DFT results

compound & space group & functional & remark & highest Γ-point phonon frequency [cm⁻¹] & experimental value \\
\hline
SnS2 & I4/mmm & r2SCAN+rVV10 & without LO-TO splitting & 233 & SnS2 (P-3m1): highest zone-centre phonon 339 cm⁻¹ (single crystal, room-temperature far-infrared reflectivity) \\